DFT results

Formula	Symmetry	System	Functional	Remark	Result	observed
monoclinic Ag-Ni-Sn compound Ag5NiSn2	Pm, #6	biaxially strained by -0.5% in the (100) plane	DFT-PBEsol	-	volume 17.1 Å³/atom	-
orthorhombic ordered Sn0.5Ge0.5O	Cmc21, #36	-	rev-vdW-DF2	-	calculated smallest direct gap 2.145 eV	-
monoclinic Co-Ni-Cu-Sn compound CoNi2Cu3Sn2	Pm, #6	ε_[100] = -1.5%, uniaxial	MACE-MPA-0 (machine-learned potential)	-	volume 13.4 Å³/atom	-
orthorhombic tantalum oxide (Ta2O5)	Cmmm, #65	-	DFT-PBEsol	-	calculated band gap 2.17 eV	Ta2O5 (phase not stated): band gap 3.9 eV
tetragonal BSbO4	I-4, #82	-	rSCAN	-	electron effective mass 0.58 m_e	-
cubic lithium chloride (LiCl)	Fm-3m, #225	using the LiBr cell parameters	GW (G₀W₀@PBE)	-	calculated smallest direct gap 8.057 eV	unstrained LiCl (Fm-3m): band gap 9.4 eV
monoclinic Co-Al compound CoAl	Cm, #8	biaxially strained by +2% in the (010) plane	DFT-PBEsol	-	lattice constant a 9.046 Å; lattice constant b 2.667 Å; lattice constant c 6.323 Å; density 5.898 g/cm³; mean distance to the nearest neighbour 2.451 Å; shortest distance from Co to its first shell of neighbours 2.431 Å	unstrained Co0.4989Al0.4989 (alloy, B2, Pm-3m): density 6000 kg/m³ (polycrystal)
monoclinic potassium neodymium vanadium oxide (K3NdV2O8)	P21/m, #11	-	DFT-r2SCAN	4f levels left out	calculated gap between filled and empty bands at the mesh's k-points, which can be wider than the band gap (0 if under 0.1 eV) 3.76 eV	-
hexagonal magnesium tin nitride (MgSnN2)	P-6m2, #187	-	DFT-PBE	-	density 5.337 g/cm³; mean distance to the nearest neighbour 2.158 Å; lattice constant a 3.737 Å; lattice constant c 4.400 Å; mean distance from the Sn site to its 5 nearest neighbours 2.175 Å	-
ZnCdTe2	P-4m2	-	r2SCAN+D3(BJ)-ATM	-	calculated band gap 1.40 eV	-
SnSe	-	sheet, -2% biaxial strain in its plane	GLLB-SC	-	electron effective mass 0.12 m_e	-
rhombohedral indium aluminum oxide (InAlO3)	R3m, #160	biaxially strained by -3% in the (11-20) plane	DFT-PBEsol	-	lattice constant c 17.42 Å; density 5.937 g/cm³; mean distance to the nearest neighbour 1.901 Å; shortest distance from Al to its first shell of neighbours 1.841 Å; strain normal to the (11-20) plane 3.257 %	-
LuBiAl2O6	R3	-1.2% biaxial strain in the (0001) plane	DFT-PBE	-	electron effective mass 0.46 m_e	-
rhombohedral ZnCdGaSc3O8	R3m, #160	using the ZnCdGaAl3O8 cell parameters	DFT-r2SCAN	-	hole mass (harmonic mean over directions) 1.015 m_e	-
monoclinic ordered ZnIn0.5Al1.5O4	Cm, #8	ε_[100] = -1%, uniaxial	DFT-PBE	-	lattice constant a 17.09 Å; lattice constant b 3.187 Å; lattice constant c 5.563 Å; density 5.012 g/cm³; mean distance to the nearest neighbour 1.924 Å; shortest distance from O to its first shell of neighbours 1.832 Å	-
tetragonal niobium nitride (NbN)	I41md, #109	-	SevenNet-l3i5 (machine-learned potential)	-	volume 11.1 Å³/atom	NbN (Fm-3m): volume 10.50 Å³/atom (diffraction)
GeS	-	2D sheet, both in-plane lattice constants changed by -1.2%	DFT (LDA)	-	electron effective mass 0.36 m_e	-
trigonal titanium niobium molybdenum nitride (TiNb2MoN4)	P3m1, #156	biaxially strained by -0.5% in the (11-20) plane	DFT-r2SCAN	-	strain normal to the (11-20) plane 0.356 %	-
monoclinic Ti3CN2	C2/m, #12	C2/m-ordered	GFN1-xTB (tight binding)	-	transverse speed of sound in a polycrystal 4.641 km/s; elastic Debye temperature 730.6 K	-
3R-CuAlO2	-	biaxially strained by -1.2% in the (0001) plane	DFT (LDA)	-	energy relative to the unstrained cell 3.273 meV/atom; mean in-plane stress, positive in tension -4.660 GPa	-
tetragonal Ti2CN	P4/mmm, #123	+1.5% (100) biaxial strain, out-of-plane dimension fixed	PET-OMat-S (machine-learned potential)	-	energy relative to the unstrained cell 8.148 meV/atom; mean in-plane stress, positive in tension 8.627 GPa	-
trigonal Co-Pd-Pt-Ni compound Co2PdPtNi2	P3m1, #156	ε_[0001] = -1.6%, uniaxial	DFT-PBEsol	-	volume 12.1 Å³/atom	-
tetragonal barium niobium tin oxide (Ba2NbSnO6)	P4/mmm, #123	-	DFT-PBEsol	-	density 6.812 g/cm³; mean distance to the nearest neighbour 2.214 Å; lattice constant a 4.127 Å; lattice constant c 8.332 Å; mean distance from the Ba site to its 12 nearest neighbours 2.928 Å	-
hexagonal Ag-Au-Pd compound AgAu4Pd	P-6m2, #187	-	PET-OMat-S (machine-learned potential)	-	shear modulus (Hill average) 17.36 GPa; Young's modulus (Hill average) 49.82 GPa; elastic constant C11 170.3 GPa; elastic constant C12 132.5 GPa; elastic constant C13 75.56 GPa; elastic constant C33 234.8 GPa	-